Relaxed structures from a DFT study of Mn on Mg's site in MgAl2O4 (Fd-3m)

They can include metastable forms and reference structures, such as a clean host or a free molecule. Learned potentials proposed many of the starting structures, and made any amorphous part.

A periodic cell (Al24Mg11MnO48, charge +3, atomic moments summing to 1.9 μB), relaxed in r2SCAN with forces of up to 0.15 eV/Å left:
84
Lattice="-8.0847 -4.0424 4.0424 -4.0424 4.0424 8.0847 -4.0424 8.0847 -4.0424" pbc="T T T"
Al -4.021 5.94 -2.037
O -5.887 6.212 -1.951
O -4.101 6.226 -0.174
O -5.893 8.004 -0.166
Al -2.111 1.989 0.019
O -10.119 4.044 0.028
Al -7.983 4.067 0.009
Al -6.024 6.083 -0.029
O -3.954 1.896 0.121
O -6.13 4.182 0.088
O -7.953 5.968 0.09
Mg -7.087 1.008 1.032
Mn -11.114 5.047 1.007
Mg -7.074 9.096 0.999
O -3.96 0.107 1.912
O -10.21 1.866 1.914
O -2.125 1.892 1.903
O -7.966 4.177 1.887
O -6.128 5.973 1.871
Al -2.116 0.009 2.002
Al -4.062 2.023 2.025
O -12.097 4.05 2.005
Al -6.029 4.048 2.012
O -10.124 6.049 1.994
Al -7.983 6.056 1.989
O -5.964 2.148 2.125
O -4.137 3.931 2.105
O -8.244 7.923 2.095
O -8.166 -0.179 2.184
Mg -5.073 -1.003 3.024
Mg -9.098 3.058 3.025
Mg -5.026 7.047 3.027
O -4.152 2.134 3.926
O -5.942 3.962 3.912
O -8.252 6.133 3.871
O -10.028 7.923 3.879
O -9.938 -0.178 3.956
Al -6.06 2.062 4.029
Al -4.037 4.034 4.01
Al -8.098 8.033 4.024
O -8.062 -2.048 4.06
Al -8.068 0.108 4.054
O -7.976 1.957 4.146
Al -12.114 4.067 4.138
Al -10.132 6.057 4.143
O -6.183 0.124 4.153
O -10.235 4.178 4.157
O -12.031 5.969 4.172
O -6.176 8.118 4.16
O -7.969 9.951 4.153
Mg -11.091 1.008 5.035
Mg -11.124 9.096 5.049
Mg -7.072 5.049 5.051
O -7.969 0.123 5.939
O -6.178 1.957 5.945
O -7.963 8.117 5.946
Al -6.083 0.113 6.04
O -3.916 4.146 5.952
O -12.033 4.182 5.991
O -10.251 5.972 5.996
Al -8.093 2.061 6.062
Al -10.109 4.047 6.095
Al -12.152 6.083 6.1
Al -6.042 8.022 6.08
O -9.998 2.147 6.158
O -8.21 3.961 6.181
O -5.893 6.118 6.229
O -14.074 6.213 6.235
O -12.289 8.004 6.23
Mg -9.097 -1.004 7.049
Mg -5.047 3.036 7.075
Mg -9.094 7.046 7.098
O -8.197 2.134 7.97
O -10.017 3.931 7.987
O -12.297 6.226 8.023
Al -10.098 2.023 8.059
Al -8.112 4.035 8.086
Al -14.159 5.943 8.103
O -10.21 0.107 8.161
O -12.002 1.896 8.167
O -6.17 4.147 8.206
Al -10.121 0.008 10.004
O -10.219 1.892 9.997
Al -12.103 1.988 10.01

A periodic cell (Al24Mg11MnO48, charge +1, atomic moments summing to 3.8 μB), relaxed in r2SCAN with forces of up to 0.23 eV/Å left:
84
Lattice="-8.0847 -4.0424 4.0424 -4.0424 4.0424 8.0847 -4.0424 8.0847 -4.0424" pbc="T T T"
Al -4.032 6.048 -2.026
O -5.923 6.2 -1.924
O -9.993 4.033 -0.111
O -4.13 6.207 -0.135
O -5.942 7.99 -0.112
Al -2.061 1.996 -0.01
Al -8.045 4.068 -0.004
Al -6.047 6.08 -0.003
O -3.946 1.899 0.104
O -6.153 4.169 0.099
O -7.955 5.968 0.108
Mg -7.084 1.006 1.01
Mn -11.116 5.065 1.007
Mg -7.076 9.101 1.019
O -3.944 0.103 1.908
O -10.213 1.923 1.91
O -2.142 1.91 1.899
O -7.959 4.155 1.904
O -6.151 5.957 1.904
Al -2.055 0.015 2.02
Al -4.054 2.014 2.015
Al -6.051 4.038 2.016
Al -8.041 6.053 2.023
O -8.187 -0.142 2.148
O -5.959 2.124 2.125
O -4.15 3.924 2.116
O -12.233 4.034 2.129
O -9.986 6.077 2.136
O -8.21 7.953 2.124
Mg -5.057 -1.022 3.023
Mg -9.087 3.048 3.035
Mg -5.047 7.071 3.033
O -8.199 -2.022 3.923
O -9.975 -0.142 3.935
O -4.155 2.119 3.925
O -5.951 3.927 3.924
O -8.192 6.168 3.931
O -9.999 7.953 3.913
Al -8.081 0.017 4.041
Al -6.062 2.019 4.034
Al -4.041 4.029 4.025
Al -8.082 8.075 4.041
O -7.975 1.907 4.147
Al -12.126 4.068 4.077
Al -10.099 6.053 4.081
O -6.181 0.084 4.156
O -10.218 4.155 4.164
O -12.014 5.968 4.167
O -6.17 8.192 4.153
O -7.968 10.008 4.154
Mg -11.113 1.005 5.038
Mg -7.073 5.037 5.05
Mg -11.104 9.101 5.047
O -7.967 0.084 5.941
O -6.175 1.907 5.948
O -3.929 4.14 5.937
O -12.023 4.169 5.97
O -10.218 5.956 5.971
O -7.97 8.192 5.953
Al -6.065 0.017 6.057
Al -8.088 2.019 6.06
Al -10.106 4.037 6.072
Al -12.125 6.08 6.075
Al -6.059 8.07 6.063
O -9.998 2.124 6.163
O -8.199 3.927 6.171
O -14.047 6.2 6.199
O -5.951 6.16 6.171
O -12.235 7.99 6.18
Mg -9.099 -1.023 7.066
Mg -5.057 3.038 7.065
Mg -9.089 7.071 7.076
O -8.197 2.119 7.968
O -10.007 3.924 7.973
O -12.258 6.207 7.992
Al -10.108 2.014 8.069
Al -8.098 4.028 8.081
Al -14.148 6.049 8.09
O -10.214 0.103 8.179
O -12.019 1.899 8.177
O -6.186 4.14 8.194
O -10.223 1.91 9.981
Al -10.102 0.015 10.068
Al -12.132 1.996 10.061

A periodic cell (Al24Mg11MnO48, charge -1, atomic moments summing to 3.9 μB), relaxed in r2SCAN with forces of up to 0.11 eV/Å left:
84
Lattice="-8.0847 -4.0424 4.0424 -4.0424 4.0424 8.0847 -4.0424 8.0847 -4.0424" pbc="T T T"
Al -4.053 6.04 -2.008
Al -6.084 8.069 -2.012
O -5.98 6.143 -1.897
O -9.978 3.914 -0.15
O -4.167 6.144 -0.081
O -5.971 7.961 -0.093
Al -2.021 2.018 -0.012
Al -8.109 4.05 0.004
Al -6.072 6.053 0.004
O -3.948 1.897 0.091
O -6.181 4.144 0.116
O -7.971 5.957 0.119
Mg -7.064 1.007 0.994
Mg -7.069 9.111 1.002
Mn -11.281 5.218 1.205
O -3.959 0.082 1.904
O -10.22 1.905 1.918
O -2.204 1.894 1.9
O -7.967 4.156 1.919
O -6.17 5.951 1.92
Al -4.061 2.005 2.007
Al -6.066 4.038 2.017
Al -8.062 6.076 2.032
O -8.196 -0.095 2.096
O -5.957 2.126 2.12
O -4.161 3.923 2.114
O -8.166 8.004 2.143
O -12.294 3.836 2.186
O -9.901 6.233 2.183
Mg -5.077 -1.045 3.04
Mg -9.109 3.046 3.009
Mg -5.055 7.074 3.038
O -8.226 -1.877 3.823
O -10 -0.106 3.923
O -4.16 2.119 3.917
O -5.945 3.932 3.92
O -9.983 7.993 3.948
Al -8.082 0.004 4.028
Al -6.06 2.025 4.034
Al -4.016 4.02 4.017
O -8.17 6.19 3.955
Al -8.074 8.095 4.045
O -6.169 0.116 4.146
O -7.965 1.933 4.127
Al -12.136 4.033 4.06
Al -10.098 6.074 4.058
O -10.213 4.151 4.155
O -12.006 5.942 4.218
O -6.168 8.203 4.151
O -7.978 9.993 4.161
Mg -7.067 5.043 5.043
Mg -11.13 9.091 5.045
Mg -11.108 0.999 5.062
O -7.958 0.182 5.939
O -6.148 1.94 5.944
O -3.92 4.141 5.913
Al -8.07 2.039 6.046
O -12.008 4.135 5.971
O -10.199 5.944 5.97
O -7.974 8.192 5.96
Al -6.049 0.023 6.07
Al -10.103 4.039 6.061
Al -12.123 6.059 6.081
O -5.966 6.179 6.14
Al -14.134 8.07 6.052
O -9.986 2.135 6.157
O -8.189 3.934 6.163
O -14.031 6.157 6.171
O -12.219 7.969 6.171
Mg -8.99 -1.116 6.964
Mg -5.019 3.054 7.083
Mg -9.099 7.081 7.075
O -8.182 2.136 7.959
O -9.993 3.921 7.965
O -12.229 6.168 7.978
O -10.178 0.071 8.148
Al -10.084 1.992 8.059
Al -8.087 4.034 8.079
Al -14.155 6.088 8.089
O -12.001 1.893 8.164
O -6.177 4.147 8.191
O -10.205 1.897 9.954
Al -12.123 2.017 10.067
Al -14.143 4.045 10.096

A periodic cell (Al24Mg11MnO48, atomic moments summing to 4.7 μB), relaxed in r2SCAN with forces of up to 0.12 eV/Å left:
84
Lattice="-8.0847 -4.0424 4.0424 -4.0424 4.0424 8.0847 -4.0424 8.0847 -4.0424" pbc="T T T"
Al -4.046 6.048 -2.019
O -5.96 6.164 -1.909
O -9.963 3.9 -0.146
O -4.155 6.164 -0.104
O -5.961 7.968 -0.104
Al -2.036 2.025 -0.008
Al -8.068 4.035 -0.008
Al -6.064 6.059 0
O -3.938 1.907 0.11
O -6.167 4.147 0.109
O -7.974 5.949 0.11
Mg -7.067 1.009 1.007
Mn -11.117 5.052 1.005
Mg -7.074 9.095 1.007
O -3.941 0.104 1.912
O -10.217 1.911 1.905
O -2.134 1.905 1.906
O -7.972 4.153 1.907
O -6.167 5.95 1.911
Al -2.038 -0.009 2.026
Al -4.044 2.018 2.021
Al -6.061 4.039 2.02
Al -8.069 6.067 2.024
O -8.196 -0.103 2.119
O -5.953 2.13 2.129
O -4.151 3.929 2.128
O -8.186 7.981 2.133
O -12.268 3.9 2.16
O -9.963 6.205 2.159
Mg -5.062 -1.02 3.037
Mg -9.101 3.038 3.022
Mg -5.051 7.072 3.029
O -8.226 -1.88 3.896
O -10.004 -0.103 3.926
O -4.151 2.129 3.93
O -5.951 3.932 3.929
O -8.185 6.176 3.937
O -9.99 7.981 3.936
Al -8.09 0.017 4.033
Al -6.062 2.024 4.04
Al -4.039 4.038 4.036
Al -8.08 8.086 4.042
O -7.975 1.921 4.148
Al -12.131 4.035 4.054
O -12.012 5.949 4.148
Al -10.098 6.067 4.054
O -6.17 8.19 4.148
O -6.175 0.114 4.152
O -10.216 4.153 4.151
O -7.971 9.997 4.151
Mg -7.073 5.047 5.05
Mg -11.115 9.095 5.048
Mg -11.116 1.009 5.055
O -7.971 0.114 5.947
O -3.926 4.153 5.946
O -6.17 1.921 5.953
O -12.014 4.148 5.955
O -10.211 5.95 5.955
O -7.974 8.19 5.952
Al -6.056 0.017 6.066
Al -8.083 2.024 6.061
Al -10.103 4.039 6.062
Al -12.122 6.059 6.058
Al -6.064 8.086 6.059
O -9.993 2.13 6.169
O -8.193 3.932 6.172
O -14.031 6.164 6.162
O -5.96 6.175 6.162
O -12.226 7.968 6.162
Mg -9.085 -1.02 7.061
Mg -5.045 3.042 7.078
Mg -9.093 7.072 7.072
O -8.193 2.129 7.972
O -9.995 3.929 7.972
O -12.227 6.164 7.967
Al -10.102 2.018 8.078
Al -8.087 4.038 8.083
Al -14.141 6.048 8.076
O -10.21 0.105 8.181
O -12.013 1.907 8.184
O -6.176 4.153 8.196
O -10.216 1.906 9.988
Al -10.096 -0.008 10.085
Al -12.131 2.025 10.087

A periodic cell (Al24Mg11MnO48, charge +2, atomic moments summing to 2.9 μB), relaxed in r2SCAN with forces of up to 0.13 eV/Å left:
84
Lattice="-8.0847 -4.0424 4.0424 -4.0424 4.0424 8.0847 -4.0424 8.0847 -4.0424" pbc="T T T"
Al -4.022 5.98 -2.039
O -5.915 6.186 -1.94
O -4.118 6.2 -0.153
O -5.902 7.992 -0.163
Al -2.072 2.005 0.023
O -10.124 3.922 0.01
Al -8.026 4.048 0.011
Al -6.039 6.068 -0.026
O -3.939 1.904 0.12
O -6.154 4.166 0.095
O -7.97 5.956 0.09
Mg -7.084 1.01 1.029
Mn -11.112 5.046 1.011
Mg -7.07 9.09 0.992
O -3.945 0.108 1.913
O -10.204 1.857 1.919
O -2.116 1.891 1.909
O -7.981 4.175 1.892
O -6.151 5.969 1.877
Al -2.076 -0.006 1.998
Al -4.052 2.024 2.027
O -12.112 3.922 1.999
Al -6.041 4.05 2.015
Al -8.029 6.065 1.988
O -10.118 6.177 2.005
O -5.959 2.15 2.125
O -4.138 3.936 2.113
O -8.221 7.943 2.103
O -8.17 -0.157 2.168
Mg -5.073 -0.998 3.031
Mg -9.103 3.046 3.019
Mg -5.032 7.05 3.025
O -4.148 2.14 3.929
O -5.944 3.963 3.917
O -8.245 6.139 3.877
O -10.02 7.943 3.901
O -9.955 -0.157 3.953
Al -6.061 2.057 4.035
Al -4.036 4.042 4.021
Al -8.095 8.044 4.027
O -8.06 -1.924 4.062
Al -8.065 0.071 4.057
O -6.171 0.147 4.148
O -7.978 1.949 4.145
Al -12.112 4.048 4.096
O -10.23 4.175 4.141
Al -10.134 6.066 4.094
O -7.976 9.939 4.146
O -12.032 5.956 4.153
O -6.173 8.131 4.158
Mg -11.094 1.01 5.039
Mg -7.071 5.062 5.051
Mg -11.131 9.09 5.053
O -6.173 1.95 5.949
O -7.964 8.131 5.949
O -7.975 0.147 5.951
Al -6.078 0.074 6.044
O -12.027 4.166 5.969
O -3.922 4.153 5.96
O -10.245 5.969 5.972
Al -8.087 2.057 6.061
Al -10.108 4.05 6.081
Al -12.149 6.068 6.084
Al -6.045 8.039 6.077
O -9.998 2.15 6.163
O -8.205 3.963 6.179
O -5.897 6.129 6.225
O -14.062 6.186 6.207
O -12.285 7.992 6.221
Mg -9.092 -0.998 7.05
Mg -5.04 3.029 7.083
Mg -9.097 7.05 7.091
O -8.194 2.14 7.974
O -10.009 3.936 7.984
O -12.275 6.2 8.004
Al -10.096 2.024 8.07
Al -8.101 4.042 8.086
Al -14.162 5.98 8.1
O -10.209 0.108 8.178
O -12.002 1.904 8.183
O -6.163 4.153 8.201
Al -10.124 -0.006 10.046
O -10.213 1.891 10.006
Al -12.1 2.005 10.051

A periodic cell (Al24Mg11MnO48, charge +5), relaxed in r2SCAN with forces of up to 0.11 eV/Å left:
84
Lattice="-8.0847 -4.0424 4.0424 -4.0424 4.0424 8.0847 -4.0424 8.0847 -4.0424" pbc="T T T"
Al -4.028 5.881 -2.036
O -5.881 6.213 -1.958
O -4.097 6.237 -0.194
O -5.889 8.004 -0.177
Al -2.163 1.986 0.016
Al -7.947 4.063 0.001
Al -6.015 6.083 -0.036
O -3.979 1.883 0.131
O -10.175 4.099 0.054
O -6.119 4.185 0.083
O -7.955 5.963 0.091
Mg -7.101 1.006 1.032
Mn -11.115 5.04 1.012
Mg -7.082 9.095 0.995
O -3.983 0.105 1.914
O -10.221 1.857 1.907
O -2.119 1.878 1.896
O -7.983 4.187 1.872
O -6.113 5.97 1.859
Al -2.163 -0.004 2.007
Al -4.089 2.015 2.025
Al -6.021 4.048 2.002
O -12.073 4.102 1.957
O -10.172 5.997 1.953
Al -7.943 6.059 1.986
O -5.984 2.151 2.124
O -4.135 3.916 2.093
O -8.259 7.912 2.09
O -8.169 -0.197 2.193
Mg -5.086 -1.007 3.03
Mg -9.112 3.063 3.016
Mg -5.025 7.034 3.025
O -4.162 2.132 3.92
O -5.94 3.973 3.897
O -8.275 6.12 3.853
O -10.038 7.911 3.869
O -9.934 -0.197 3.958
Al -8.081 0.152 4.047
Al -6.072 2.083 4.023
Al -4.037 4.028 3.987
Al -8.108 8.013 4.02
O -8.017 -2.091 4.113
O -7.983 1.976 4.145
O -10.255 4.187 4.145
O -6.199 0.119 4.164
Al -12.127 4.064 4.177
O -12.038 5.964 4.173
Al -10.142 6.059 4.187
O -6.184 8.084 4.161
O -7.972 9.941 4.156
Mg -11.096 1.005 5.027
Mg -7.08 5.043 5.048
Mg -11.133 9.094 5.047
O -7.964 0.119 5.928
O -6.191 1.981 5.937
O -7.967 8.085 5.944
Al -6.082 0.161 6.046
O -3.91 4.15 5.953
O -12.045 4.185 6.007
O -10.269 5.97 6.016
Al -8.106 2.084 6.057
O -10.004 2.151 6.143
Al -10.126 4.048 6.107
Al -12.164 6.083 6.112
Al -6.046 7.999 6.081
O -8.231 3.973 6.188
O -5.885 6.098 6.243
O -14.086 6.214 6.247
O -12.305 8.004 6.24
Mg -9.098 -1.007 7.041
Mg -5.05 3.038 7.077
Mg -9.102 7.033 7.103
Al -10.103 2.015 8.038
O -8.207 2.131 7.966
O -10.035 3.916 7.993
O -12.322 6.237 8.031
O -10.214 0.105 8.144
O -11.997 1.883 8.148
Al -8.14 4.028 8.09
Al -14.164 5.881 8.1
O -6.175 4.15 8.218
Al -10.121 -0.004 9.963
O -10.232 1.878 10.009
Al -12.112 1.986 9.964

A periodic cell (Al24Mg11MnO48, charge +5, atomic moments summing to 3.7 μB), relaxed in r2SCAN with forces of up to 0.13 eV/Å left:
84
Lattice="-8.0847 -4.0424 4.0424 -4.0424 4.0424 8.0847 -4.0424 8.0847 -4.0424" pbc="T T T"
Al -4.019 5.95 -2.041
O -5.889 6.212 -1.95
O -4.106 6.228 -0.179
O -5.891 8.006 -0.164
Al -2.093 1.995 0.018
O -10.121 4.054 0.017
Al -7.999 4.064 0.01
Al -6.026 6.082 -0.028
O -3.952 1.894 0.123
O -6.137 4.178 0.093
O -7.947 5.968 0.096
Mg -7.102 1.01 1.017
Mn -11.115 5.051 1.007
Mg -7.062 9.089 1.011
O -3.955 0.107 1.915
O -10.207 1.863 1.915
O -2.132 1.899 1.91
O -7.965 4.173 1.888
O -6.127 5.969 1.874
Al -2.094 0.004 2.013
Al -4.057 2.015 2.029
Al -6.048 4.049 2.002
O -12.106 4.055 2.002
O -10.128 6.057 1.994
Al -7.991 6.055 1.993
O -5.969 2.138 2.121
O -4.145 3.921 2.116
O -8.24 7.922 2.096
O -8.168 -0.179 2.181
Mg -5.073 -1.01 3.037
Mg -9.109 3.062 3.013
Mg -5.031 7.049 3.025
O -4.152 2.132 3.931
O -5.94 3.953 3.909
O -8.253 6.133 3.87
O -10.026 7.922 3.882
O -9.942 -0.179 3.955
Al -8.078 0.096 4.044
Al -6.064 2.058 4.033
Al -4.031 4.034 4.02
Al -8.097 8.037 4.025
O -8.068 -2.036 4.054
O -7.982 1.954 4.141
Al -12.112 4.064 4.123
Al -10.129 6.055 4.132
O -6.187 0.14 4.162
O -10.234 4.173 4.157
O -12.026 5.968 4.175
O -6.179 8.122 4.159
O -7.973 9.951 4.15
Mg -11.105 1.011 5.02
Mg -7.077 5.064 5.045
Mg -11.111 9.089 5.06
O -7.961 0.14 5.935
O -3.912 4.154 5.944
O -7.963 8.121 5.943
O -6.172 1.959 5.951
O -12.03 4.178 5.986
O -10.249 5.969 5.995
Al -6.067 0.1 6.056
Al -8.09 2.058 6.058
Al -10.121 4.049 6.075
Al -12.151 6.082 6.097
Al -6.052 8.029 6.071
O -10.002 2.138 6.154
O -8.214 3.952 6.183
O -5.899 6.12 6.224
O -14.072 6.212 6.233
O -12.287 8.005 6.232
Mg -9.085 -1.01 7.05
Mg -5.037 3.038 7.086
Mg -9.097 7.049 7.092
O -8.191 2.132 7.97
O -10.006 3.921 7.977
O -12.301 6.228 8.017
Al -10.094 2.015 8.066
Al -8.103 4.034 8.091
Al -14.164 5.951 8.104
O -10.207 0.107 8.168
O -11.999 1.894 8.171
O -6.179 4.154 8.211
Al -10.11 0.004 10.028
O -10.212 1.898 9.99
Al -12.105 1.995 10.029

A periodic cell (Al24Mg11MnO48, charge +4, atomic moments summing to 1 μB), relaxed in r2SCAN:
84
Lattice="-8.0847 -4.0424 4.0424 -4.0424 4.0424 8.0847 -4.0424 8.0847 -4.0424" pbc="T T T"
Al -4.02 5.937 -2.039
O -5.888 6.219 -1.951
O -4.105 6.23 -0.177
O -5.893 8.005 -0.162
Al -2.11 1.996 0.018
O -10.124 4.059 0.026
Al -7.982 4.068 0.006
Al -6.023 6.084 -0.03
O -3.958 1.893 0.122
O -6.131 4.178 0.087
O -7.946 5.967 0.095
Mg -7.103 1.014 1.026
Mn -11.111 5.051 1.009
Mg -7.066 9.091 1.011
O -3.961 0.11 1.919
O -10.212 1.86 1.911
O -2.128 1.898 1.907
O -7.963 4.174 1.886
O -6.125 5.965 1.874
Al -2.111 0.008 2.016
Al -4.065 2.021 2.025
Al -6.036 4.049 1.998
O -12.095 4.06 1.997
O -10.13 6.045 1.992
Al -7.978 6.055 1.991
O -5.966 2.146 2.12
O -4.136 3.926 2.106
O -8.241 7.919 2.094
O -8.168 -0.181 2.182
Mg -5.073 -1.009 3.043
Mg -9.11 3.058 3.012
Mg -5.034 7.05 3.025
O -4.146 2.136 3.927
O -5.934 3.95 3.903
O -8.249 6.13 3.874
O -10.029 7.919 3.882
O -9.941 -0.181 3.954
Al -8.073 0.108 4.05
Al -6.062 2.055 4.026
Al -4.027 4.032 4.005
Al -8.1 8.03 4.023
O -8.061 -2.052 4.061
O -7.979 1.958 4.144
Al -12.115 4.069 4.14
Al -10.131 6.055 4.145
O -6.187 0.139 4.16
O -10.235 4.174 4.159
O -12.028 5.967 4.176
O -6.176 8.118 4.158
O -7.97 9.944 4.153
Mg -11.097 1.014 5.02
Mg -7.076 5.053 5.047
Mg -11.112 9.091 5.057
O -7.963 0.139 5.935
O -6.174 1.96 5.948
O -3.908 4.156 5.942
O -7.965 8.118 5.946
Al -6.073 0.11 6.049
O -12.036 4.178 5.991
O -10.248 5.965 5.997
Al -8.096 2.055 6.06
Al -10.125 4.048 6.087
Al -12.153 6.084 6.1
Al -6.048 8.026 6.075
O -10.003 2.146 6.156
O -8.219 3.95 6.189
O -5.897 6.116 6.226
O -14.073 6.218 6.234
O -12.284 8.005 6.229
Mg -9.079 -1.008 7.049
Mg -5.036 3.036 7.087
Mg -9.098 7.05 7.088
O -8.196 2.136 7.977
O -10.017 3.926 7.986
O -12.299 6.229 8.017
Al -10.097 2.021 8.058
Al -8.118 4.032 8.096
Al -14.161 5.937 8.103
O -10.204 0.11 8.162
O -12.001 1.892 8.165
O -6.181 4.157 8.215
Al -10.107 0.007 10.012
O -10.216 1.897 9.995
Al -12.105 1.996 10.012

A periodic cell (Al24Mg11MnO48, charge +4, atomic moments summing to 2.8 μB), relaxed in r2SCAN with forces of up to 0.13 eV/Å left:
84
Lattice="-8.0847 -4.0424 4.0424 -4.0424 4.0424 8.0847 -4.0424 8.0847 -4.0424" pbc="T T T"
Al -4.019 5.947 -2.037
O -5.888 6.213 -1.949
O -4.104 6.227 -0.174
O -5.894 8.003 -0.161
Al -2.099 1.995 0.018
O -10.12 4.053 0.019
Al -7.993 4.066 0.008
Al -6.026 6.081 -0.027
O -3.955 1.892 0.121
O -6.133 4.179 0.088
O -7.952 5.969 0.093
Mg -7.098 1.011 1.017
Mn -11.115 5.051 1.008
Mg -7.063 9.09 1.009
O -3.958 0.107 1.917
O -10.209 1.865 1.914
O -2.129 1.895 1.908
O -7.967 4.175 1.888
O -6.129 5.966 1.875
Al -2.101 0.005 2.015
Al -4.058 2.015 2.028
Al -6.044 4.049 2
O -12.103 4.053 2.002
O -10.129 6.058 1.993
Al -7.989 6.056 1.99
O -5.971 2.141 2.121
O -4.143 3.917 2.113
O -8.239 7.925 2.097
O -8.168 -0.176 2.179
Mg -5.072 -1.01 3.036
Mg -9.109 3.063 3.014
Mg -5.03 7.047 3.025
O -4.148 2.131 3.934
O -5.94 3.953 3.91
O -8.253 6.133 3.87
O -10.026 7.925 3.883
O -9.944 -0.176 3.954
Al -8.078 0.098 4.044
Al -6.061 2.06 4.029
Al -4.029 4.033 4.016
Al -8.096 8.035 4.026
O -8.066 -2.035 4.056
O -7.982 1.956 4.141
Al -12.115 4.067 4.129
Al -10.133 6.056 4.134
O -6.187 0.14 4.161
O -10.235 4.175 4.156
O -12.03 5.969 4.171
O -6.176 8.119 4.158
O -7.971 9.952 4.152
Mg -11.105 1.011 5.025
Mg -7.077 5.064 5.045
Mg -11.113 9.09 5.06
O -7.962 0.14 5.935
O -3.912 4.154 5.946
O -7.965 8.119 5.946
O -6.172 1.959 5.95
O -12.034 4.179 5.989
O -10.248 5.966 5.994
Al -6.067 0.101 6.055
Al -8.093 2.06 6.062
Al -10.122 4.049 6.078
Al -12.15 6.081 6.097
Al -6.052 8.029 6.071
O -10.001 2.141 6.152
O -8.212 3.953 6.182
O -5.898 6.12 6.225
O -14.072 6.213 6.234
O -12.283 8.003 6.229
Mg -9.087 -1.01 7.05
Mg -5.036 3.039 7.086
Mg -9.098 7.047 7.092
O -8.188 2.131 7.975
O -10.01 3.917 7.979
O -12.297 6.227 8.018
Al -10.095 2.015 8.065
Al -8.106 4.033 8.094
Al -14.16 5.947 8.103
O -10.205 0.107 8.164
O -12.002 1.893 8.168
O -6.176 4.154 8.211
Al -10.108 0.005 10.022
O -10.214 1.895 9.993
Al -12.104 1.995 10.023
